| Formula | Symmetry | System | Theory | Remark | Result | observed |
|---|---|---|---|---|---|---|
| InGa2As3 | I-4m2 | +1.6% biaxial strain in the (001) plane, other dimensions held | GFN1-xTB (tight binding) | - | lowest ω_opt(Γ) (< 0 if imaginary) 40.91 1/cm | - |
| AlNi6Cr | #123 | - | PBE | - | lowest ω_opt(Γ) (< 0 if imaginary) 137.1 1/cm | - |
| Pb3S2Se | P2/m | - | PET-OMat-S (machine-learned potential) | - | lowest ω_opt(Γ) (< 0 if imaginary) -26.97 1/cm | - |
| FeLiSb | #129 | - | SevenNet-0 (machine-learned potential) | - | lowest ω_opt(Γ) (< 0 if imaginary) 68.51 1/cm | - |
| Ag3Hg | #221 | at the lattice parameters of HgTi3 | PET-OMAD-S (machine-learned potential) | - | lowest ω_opt(Γ) (< 0 if imaginary) 98.63 1/cm | - |
| fluorite-type nickel disilicide | - | uniaxial [001] strain of +2.4% | GFN1-xTB (tight binding) | - | lowest ω_opt(Γ) (< 0 if imaginary) 154.2 1/cm | - |
| Sc2GeTiO7 | Cm | - | MACE-MPA-0 (machine-learned potential) | - | lowest ω_opt(Γ) (< 0 if imaginary) 116.6 1/cm | - |
| AlBiAu2O4 | #164 | - | MACE-MPA-0 (machine-learned potential) | - | lowest ω_opt(Γ) (< 0 if imaginary) 35.15 1/cm | - |
| LiBi | P4/mmm | at 1 GPa | PBEsol | - | lowest ω_opt(Γ) (< 0 if imaginary) 200.5 1/cm | - |
| Sn2NiCu3Ag2 | #6 | - | PET-OMat-S (machine-learned potential) | - | lowest ω_opt(Γ) (< 0 if imaginary) 48.20 1/cm | - |
| half-Heusler PtMgSb | #216 | - | PBEsol | - | lowest ω_opt(Γ) (< 0 if imaginary) 137.7 1/cm | - |
| Ir3Pd3GeSi2 | #174 | - | MACE-MPA-0 (machine-learned potential) | - | lowest ω_opt(Γ) (< 0 if imaginary) 69.72 1/cm | - |
| lutetium pyrosilicate | #227 | - | MACE-MPA-0 (machine-learned potential) | - | lowest ω_opt(Γ) (< 0 if imaginary) 33.11 1/cm | - |
| Sn2CGe | #160 | - | SevenNet-0 (machine-learned potential) | doubtful: it relaxed to a cell whose proportions differ from the given one's by over 8% | lowest ω_opt(Γ) (< 0 if imaginary) 55.02 1/cm | - |
| ordered CdSe0.5Te0.5 | #115 | biaxially strained by +3% in the (001) plane | PBEsol | - | lowest ω_opt(Γ) (< 0 if imaginary) 40.89 1/cm | - |
| B2 ZnAu | #221 | biaxially strained by -1% in the (001) plane | PBE | - | lowest ω_opt(Γ) (< 0 if imaginary) 127.5 1/cm | - |
| cooperite (platinum(II) sulfide) | - | biaxially strained by -2% in the (001) plane | SevenNet-0 (machine-learned potential) | - | lowest ω_opt(Γ) (< 0 if imaginary) 67.77 1/cm | - |
| TiZrMg2S6 | #146 | - | PBE | - | lowest ω_opt(Γ) (< 0 if imaginary) 90.40 1/cm; mean electronic dielectric constant ε_∞ 9.805; n_∞ (orientational average) 3.131 | - |
| Co2OS | #156 | - | MACE-MPA-0 (machine-learned potential) | doubtful: it relaxed to a cell whose proportions differ from the given one's by over 8% | lowest ω_opt(Γ) (< 0 if imaginary) 85.91 1/cm | - |
| WSTe | #160 | - | PET-OMat-S+D3(BJ) (machine-learned potential) | - | lowest ω_opt(Γ) (< 0 if imaginary) 159.1 1/cm | - |
| ordered Sn0.5Ge0.5O2 | #65 | uniaxial [100] strain of +1.5% | rigid-ion Morse (force field) | - | lowest ω_opt(Γ) (< 0 if imaginary) 175.3 1/cm | - |
| Ga2CS | #156 | biaxially strained by +3% in the (0001) plane | PET-OMAD-S (machine-learned potential) | - | lowest ω_opt(Γ) (< 0 if imaginary) 101.5 1/cm | - |
| cuprite (cuprous oxide) | - | biaxially strained by +2.4% in the (001) plane | CHGNet 0.3.0 (machine-learned potential) | - | lowest ω_opt(Γ) (< 0 if imaginary) 32.97 1/cm | - |
| ordered Cd0.5Zn0.5Cl2 | #12 | - | PBE+D3(BJ) | - | lowest ω_opt(Γ) (< 0 if imaginary) 55.52 1/cm; mean electronic dielectric constant ε_∞ 3.522 | - |
| alpha-cristobalite SiO2 | P43212 | +6.75% shear strain between [001] and [100] | LDA | - | lowest ω_opt(Γ) (< 0 if imaginary) 33.45 1/cm; mean electronic dielectric constant ε_∞ 2.321; n_∞ (orientational average) 1.524 | unstrained SiO2 (P41212): electronic permittivity 2.21 (in the basal plane); unstrained SiO2 (low-cristobalite, P41212): refractive index 1.487 (at 589 nm, 298 K, synthetic, mean index, white light, immersion) |
| Cu2LiNaSe2 | #99 | uniaxial [001] strain of -1.5% | MACE-MPA-0 (machine-learned potential) | - | lowest ω_opt(Γ) (< 0 if imaginary) 65.39 1/cm | - |
| rock-salt lanthanum antimonide | - | biaxially strained by +2% in the (001) plane | vdW-DF2 | - | lowest ω_opt(Γ) (< 0 if imaginary) 91.79 1/cm | - |
| In3PAs2 | #25 | biaxially strained by -1% in the (001) plane | MACE-MPA-0 (machine-learned potential) | - | lowest ω_opt(Γ) (< 0 if imaginary) 37.39 1/cm | - |
| carbon | #166 | biaxially strained by +0.8% in the (0001) plane | LDA | - | lowest ω_opt(Γ) (< 0 if imaginary) 31.85 1/cm | - |
| Ga4PN3 | P-43m | - | PBE | - | lowest ω_opt(Γ) (< 0 if imaginary) 148.4 1/cm | - |
| Ta2CaSrO6 | #121 | - | SevenNet-0 (machine-learned potential) | - | lowest ω_opt(Γ) (< 0 if imaginary) -81.97 1/cm | - |
| TiSi2C3 | #119 | biaxially strained by -1% in the (001) plane | PBE | - | lowest ω_opt(Γ) (< 0 if imaginary) 208.6 1/cm | - |